DFT results

La6PuO12 (R-3) by r2SCAN+U → mean atomic volume 16.6 A^3/atom
ZnTcF6 (R-3) by r2SCAN → mean atomic volume 12.8 A^3/atom
AgVO3 (P21/m) by r2SCAN → mean atomic volume 14.8 A^3/atom [measured: AgVO3 (C2/c): volume 14.08 Å³/atom (diffraction)]
La6Si11 (P21/c) by r2SCAN → mean atomic volume 22.7 A^3/atom
C9H21AuBr5P (Cc) by r2SCAN+rVV10 → mean atomic volume 11.8 A^3/atom
SrTaO2N (Cc) by r2SCAN → mean atomic volume 13.2 A^3/atom
TaRh2Pt3 (Fddd) by r2SCAN → mean atomic volume 15.0 A^3/atom
Cu2AlGeS4 (I-42m) by r2SCAN → mean atomic volume 19.3 A^3/atom
Sr2TeCl2 (P-3m1) by r2SCAN+rVV10 → mean atomic volume 31.6 A^3/atom
Cu2HgSnS4 (Pmn21) by r2SCAN → mean atomic volume 21.3 A^3/atom
Th4BTe2Se (P2/m) by r2SCAN+rVV10 → mean atomic volume 27.9 A^3/atom
Sc3ZrFe (Pnma) by r2SCAN → mean atomic volume 21.0 A^3/atom
Ca2PdAuN (P4/mmm) by r2SCAN → mean atomic volume 19.0 A^3/atom
Fe4P6ON12 (I-43m) by r2SCAN → mean atomic volume 11.4 A^3/atom
Ce5PrN6 (C2/m) by r2SCAN → mean atomic volume 16.6 A^3/atom
K2UTeO7 (P21/c) by r2SCAN → mean atomic volume 15.8 A^3/atom
Ca4Mn3TiO10 (P1) by r2SCAN+U → mean atomic volume 12.9 A^3/atom
K3Sr2PuO6 (C2/m) by r2SCAN → mean atomic volume 17.4 A^3/atom
Y2RhPtGa4 (Amm2) by r2SCAN → mean atomic volume 18.2 A^3/atom
Fe3Co5 (Cmmm) by r2SCAN → mean atomic volume 11.3 A^3/atom
Zr2TiZn (P4/mmm) by r2SCAN → mean atomic volume 19.2 A^3/atom
LaAgOS (P4bm) by r2SCAN → mean atomic volume 19.0 A^3/atom [measured: LaAgOS (P4/nmm): volume 18.74 Å³/atom (diffraction)]
NaTlPu2Cl8 (P2/m) by r2SCAN+rVV10 → mean atomic volume 30.2 A^3/atom
VNi4Ge (C2/m) by r2SCAN → mean atomic volume 11.2 A^3/atom
Sc2HfCo2 (Cmmm) by r2SCAN → mean atomic volume 18.3 A^3/atom
Sr3NiIn3Ge2 (P-62m) by r2SCAN → mean atomic volume 25.0 A^3/atom
Y2Nb2Ge2C (I4/mmm) by r2SCAN → mean atomic volume 19.5 A^3/atom
Ni2FeSbO6 (R3) by r2SCAN+U → mean atomic volume 10.5 A^3/atom
CaRh2Al9 (P6/mmm) by r2SCAN → mean atomic volume 18.4 A^3/atom
C12H17OP (P21) by r2SCAN+rVV10 → mean atomic volume 8.6 A^3/atom
Na3Pu2Cl8 (C2/m) by r2SCAN+rVV10 → mean atomic volume 27.4 A^3/atom
K6Na14ZnTl18 (Pm-3) by r2SCAN → mean atomic volume 30.3 A^3/atom